| Formula | Symmetry | System | Method | Remark | Result | experimental value |
|---|---|---|---|---|---|---|
| CoPS | Pmn21 | - | DFT (LDA) | doubtful: it includes the strain energy of another functional's geometry | E_f -0.77 eV atom⁻¹ | - |
| Ti4Co7Ge6 | Im-3m | Sc substituting for Ti, 1 in 8 | DFT-r2SCAN | - | density of electronic states g(E) within roughly 0.4 eV on either side of the Fermi level 0.634 states/eV per atom | - |
| trigonal HfZrPtS6 | P3m1, trigonal | - | r2SCAN+D3(BJ) | - | calculated width of the largest electronic gap close to EF 0.862 eV; calculated ε(lowest unoccupied) − ε(highest occupied) 0.862 eV | - |
| PbF3 | Fm-3m | - | DFT-HSE06 | - | electron effective mass m* 0.48 mₑ | - |
| Bi2Se2Te | Cm | - | MACE-MPA-0+D3(BJ) (machine-learned potential) | - | mean atomic volume 30.3 Å³ per atom | Bi2Se2Te (R-3m): volume = 29.43 Å³/atom (diffraction) |
| α-MoB2 | P6/mmm | Zn substituting for Mo, 1 in 8 | PET-MAD-S 1.6 (machine-learned potential) | - | substitutional energy 1.25 eV | - |
| orthorhombic TaCoSi | Pnma, orthorhombic | Ti(Ta) defect, 1 of 8 replaced | DFT-r2SCAN | - | lattice constant a 6.173 angstrom; unit cell dimension b 3.633 angstrom; lattice constant c 6.958 angstrom; average of the 11 shortest interatomic distances from the doping site 2.715 angstrom; per-atom volume change ΔV/V0 -0.261 % | - |
| ZrO2 | P42/nmc | Ni substituting for Zr, 1 in 8 | DFT-PBEsol | doubtful | calculated width of the largest electronic gap close to EF 2.583 eV | undoped ZrO2 (tetragonal, P42/nmc): band gap = 5.8 eV |
| Ca3Pd4Sn2 | C2/m | (010) surface, 6.8 Å film | DFT-HSE06 | - | E_vac − EF 3.53 eV | - |
| tetragonal ScMnSi | P4/nmm, tetragonal | (100) facet, 3.7 Å thick layer | PBEsol+DMFT | - | maximum dynamically screened moment of a d shell in the paramagnetic state 2.154 μ_B; max. d-shell μ_inst 2.733 μ_B | - |
| hexagonal Y2SnC | P6_3/mmc, hexagonal | (10-10) facet, 15.5 Å thick layer | WC | - | E_vac − EF 2.32 eV | - |
| LiZrSe2 | - | (11-20) film, about 11 Å thick, with Te for the outermost Se | DFT-HSE06 | - | calculated E_gap 0.00 eV | - |
| Mg3ZnIn2 | P4/mmm | - | MACE-MPA-0 (machine-learned potential) | - | frequency of the lowest Γ-point optical mode (negative values denote imaginary frequencies) 44.57 cm^-1 | - |
| hexagonal Pd2Sn | P-62m, hexagonal | neutral V(Pd) defect (13-fold site), tin-rich, 27 atoms/cell | DFT-HSE06 | doubtful: it includes the strain energy of another functional's geometry | ΔEf 0.50 eV | - |
| IrNiCu2 | P4mm | (110) surface, 3.7 Å film | DFT (LDA) | - | density of electronic states g(E) within roughly 0.2 eV on either side of the Fermi level 1.503 states/eV per atom; spin polarization near the Fermi level -5.11 %; largest atomic spin magnetic moment 0.448 μ_B | - |
| monoclinic HfCr2Al5 | C2/m, monoclinic | Nb(Hf) defect, 1 of 4 replaced | MS-B86bl | doubtful: it includes the strain energy of another functional's geometry | substitutional energy -2.34 eV | - |
| tetragonal Y3Fe2B2N3 | I4/mmm, tetragonal | (100) facet, 3.4 Å thick layer | PBEsol+DMFT | - | calculated E_gap 0.00 eV | - |
| K4Cu2SbBi | Amm2 | - | PET-OMAD-S (machine-learned potential) | - | E_f -0.24 eV atom⁻¹ | - |
| YCu4 | I4/mmm | (001) surface, 6.7 Å film | r2SCAN+D3(BJ)-ATM | - | surface energy σ 1.47 J m-2 | - |
| InAsS3 | Pnma | Bi substituting for As, 1 in 8 | TM | doubtful: it includes the strain energy of another functional's geometry | substitutional energy -0.93 eV | - |
| cubic La5Ru3Al2 | I2_13, cubic | neutral V(Al) defect, 40-atom host supercell | DFT-r2SCAN | - | average nearest-neighbor outward relaxation at the defect site 0.339 angstrom; maximum atomic displacement in the host lattice 0.381 angstrom | - |
| TaNi9Sb2 | P4/mmm | W substituting for Ta, 1 in 4 | r2SCAN+SOC | - | density of electronic states g(E) within roughly 0.4 eV on either side of the Fermi level 0.689 states/eV per atom | - |
| Pd3Au2Al | Cmmm | Zn substituting for Pd (13-fold site), 16.7% Zn | r2SCAN+SOC | - | density of electronic states g(E) within roughly 0.4 eV on either side of the Fermi level 0.289 states/eV per atom | - |
| tetragonal RuCo4Ga3 | P4/mmm, tetragonal | - | PET-OMat-S (machine-learned potential) | - | mean atomic volume 12.1 Å³ per atom | - |
| monoclinic Mg2CdO3 | Cc, monoclinic | (010) facet, 5.0 Å thick layer | HISS | - | calculated min. direct gap 4.136 eV | - |
| orthorhombic Mn2ZrWO8 | Cmmm, orthorhombic | (010) facet, 10.5 Å thick layer | DFT-HSE06 | not the ground state | electron affinity (EA) 5.21 eV | - |
| hexagonal titanium diboride | - | Se(B) defect, 1 of 16 replaced | DFT (LDA) | - | density of electronic states g(E) within roughly 0.4 eV on either side of the Fermi level 0.297 states/eV per atom | - |
| tetragonal RhCo8 | I4/mmm, tetragonal | (100) facet, 3.7 Å thick layer | DFT-PBEsol | - | magnetization M 1.69 μB per atom | - |
| PdHgRh2O6 | Cmmm | F substituting for O (2-fold site), 1 in 18 | rMS-RPBEl | doubtful: it includes the strain energy of another functional's geometry | substitutional energy -1.36 eV | - |
| monoclinic Ti2Mo3 | C2/m, monoclinic | (100) facet, 6.3 Å thick layer | WC | - | E_vac − EF 3.41 eV | - |
| tetragonal Rb2VCl4Br2 | I4/mmm, tetragonal | - | DFT-r2SCAN | doubtful: the run may have ended in a false, metastable or unconverged electronic or spin state | lattice constant a 7.157 angstrom; lattice constant c 10.17 angstrom | - |
| Au6Ag2Zn3 | C2/m | (100) surface, 13.9 Å film | PET-OMat-S (machine-learned potential) | - | surface energy σ 0.86 J m-2 | - |